[PBEsol on HSE06 bands+SOC] 2H-SnS2 (P-3m1), at 1.5 GPa: one-third of the trace of the electron mobility tensor at 300 K = 108.3 cm²/(V s), μe,ab (300 K) = 105.2 cm²/(V s), electron mobility (∥ c, 300 K) = 114.3 cm²/(V s), 300 K hole mobility μp, avg. over crystal directions = 29.85 cm²/(V s), in-plane (ab) hole mobility at 300 K = 10.25 cm²/(V s), μh (∥ c, 300 K) = 69.06 cm²/(V s); vs experiment: SnS2 (P-3m1) at ambient pressure: electron mobility 51.5 cm²/(V s) (295 K, Hall mobility, highest value in a review's table), electron mobility 50 cm²/(V s) (single crystal)
[DFT (LDA)] B1 lutetium monosulfide: cell volume per atom = 18.3 Å³/atom; vs experiment: volume 19.12 Å³/atom (diffraction)
[DFT-PBEsol] Heusler LiIrGa₂, pressurized to 6 GPa: incompressibility = 169 GPa
[DFT-PBEsol] B1 rubidium bromide, pressurized to 3 GPa (remark: doubtful): mean linear expansion coefficient α at 300 K = 17.63 ppm/°C, mean Gruneisen parameter ⟨γ⟩ (300 K) = 1.270; vs experiment: RbBr (Fm-3m) at ambient pressure: Grüneisen parameter 1.47 (300 K); RbBr (NaCl structure, Fm-3m) at ambient pressure: linear thermal expansion coefficient 37.43 10⁻⁶/K (298 K, X-ray camera)
[DFT-PBE] hexagonal YSi₂ (yttrium disilicide) (P6/mmm, #191): D(E) averaged from about 0.2 eV below to about 0.2 eV above EF = 0.606 states/eV per atom, mean Fermi speed = 6.795 10⁵ m/s
[DFT-PBE] tetragonal RhSe₂ (rhodium diselenide) (P4₂/mnm, #136): softest optical mode frequency at q = 0 (negative if unstable) = -97.51 cm-1
[DFT-PBEsol] rock salt scandium monosulfide, +2.25% [110] uniaxial strain: electronic MFP λe (T = 300 K) = 2.977 nm
[DFT (r2SCAN)] tetragonal AlBN₂ (P4̄m2, #115), ε_biax = -2% in the (110) plane: reciprocal of the direction-averaged inverse hole effective mass = 0.704 m₀, energy difference ΔE with respect to the unstrained lattice = 10.41 meV atom⁻¹, average in-plane stress (tensile positive) = -10.51 GPa
[DFT-PBE] B1 lead selenide (remark: doubtful): largest normal-mode wavenumber at the simulation cell's Brillouin-zone center = 82.16 cm-1
[DFT-PBEsol] tetragonal TiTaRe₂ (P4mm, #99) (remark: without LO-TO splitting): highest optical phonon frequency at Γ = 307 cm-1
[HSE06@PBE] vacancy-ordered double perovskite cesium hexachloroplatinate: calculated band gap = 3.38 eV; vs experiment: optical gap 2.16 eV (powder)
[GFN1-xTB (tight binding)] zinc blende aluminum phosphide (F4̄3m, #216), ε_biax = -1.5% in the (001) plane: cell volume per atom = 21.2 Å³/atom
[DFT-PBEsol] tetragonal Hf₂MoNbN₄ (I4̄m2, #119): softest optical mode frequency at q = 0 (negative if unstable) = -162.9 cm-1
[optB88-vdW] CsCl-type MgPd (Pm-3m): E_form = -0.72 eV/atom
[PBEsol+D3(BJ)] tetragonal GaAlSb₂ (P4̄m2, #115): cell volume per atom = 28.0 Å³/atom
[DFT-PBEsol] AlB2-type ZrB2 (P6/mmm): D(E) averaged from about 0.2 eV below to about 0.2 eV above EF = 0.098 states/eV per atom, intraband plasma frequency ωp (isotropic average) = 4.459 eV, bare in-plane plasma frequency ωp,ab = 4.530 eV, Drude ħω_p (c-axis component) = 4.312 eV, orientationally averaged ρλ figure of merit = 22.76 10⁻¹⁶ Ω m², ρλ figure of merit for basal-plane transport = 22.04 10⁻¹⁶ Ω m²